Calculated properties

According to LAK, tetragonal Co<sub>2</sub>Ni<sub>2</sub>GeSi (P4mm, #99) (fixed Pd<sub>2</sub>Ni<sub>2</sub>GeSi cell) has a density of states within about 0.2 eV of the Fermi level of 0.319 states/eV per atom, a spin polarisation near the Fermi level of -17.48 % and a largest spin moment on one atom of 1.433 μB. According to N12, Zn<sub>2</sub>SiO<sub>4</sub>-III (sheared by +4.5% between the [001] and [010] axes) has an energy relative to the unstrained cell of 3.581 meV/atom and a shear stress of 1.996 GPa. At the DFT (PBEsol) level, SrMgAu2 (P4/mmm) shows a density of states within about 0.2 eV of the Fermi level of 0.455 states/eV per atom, a shear modulus (Hill average) of 24.44 GPa, a Young's modulus (Hill average) of 64.73 GPa, an elastic constant C11 of 76.26 GPa, an elastic constant C12 of 49.38 GPa and an elastic constant C13 of 48.05 GPa. According to GW (G0W0 from PBE), MgCdZnSe3 (P1) has a computed smallest direct gap of 2.482 eV. According to DFT (LDA), orthorhombic GeN (Pnnm, #58) has a computed band gap of 1.04 eV. According to r²SCAN+D3(BJ), tetragonal BiAlO<sub>2</sub>S (P4mm, #99) has a formation energy of -1.88 eV per atom. At the DFT (PBEsol) level, scheelite-type CaMoO<sub>4</sub> (-0.5% isotropic strain within the (110) plane) shows a lowest optical phonon at the zone centre (negative if imaginary) of 105.5 cm⁻¹. At the DFT (PBEsol) level, tetragonal Sr<sub>2</sub>PtSe (P4/mmm, #123) (remark: doubtful) shows a static dielectric constant of 17.1. According to r²SCAN+rVV10, monoclinic PdSeO<sub>3</sub> (P2<sub>1</sub>/m, #11) (-1.6% isotropic strain within the (001) plane) has an energy relative to the unstrained cell of 0.995 meV/atom and a mean in-plane stress, positive in tension of -0.640 GPa. According to HSE06+D3(BJ), rhombohedral BiSeBr (R3m, #160) has a computed smallest direct gap of 1.834 eV. When BiSeBr (Pnma) is measured, the smallest direct gap is 1.54 eV (film, room-temperature photoluminescence peak). At the DFT (r2SCAN) level, tetragonal InAlP<sub>2</sub> (P-4m2, #115) (under an applied pressure of 2 GPa) shows a computed band gap of 1.74 eV. Experiment gives Al0.5In0.5P (alloy, F-43m) a smallest direct gap of 2.61 eV (film, 6e+17 carriers per cm³, p-type cladding layer in laser structure, photoreflectance). According to DFT (PBEsol), orthorhombic Al<sub>2</sub>B<sub>3</sub>N<sub>4</sub>As (Imm2, #44) has a shear modulus (Hill average) of 158.6 GPa, a Young's modulus (Hill average) of 385.3 GPa, a Poisson's ratio (Hill average) of 0.215, a Vickers hardness (empirical estimate) of 23.94 GPa, a longitudinal speed of sound in a polycrystal of 10.48 km/s and a transverse speed of sound in a polycrystal of 6.314 km/s.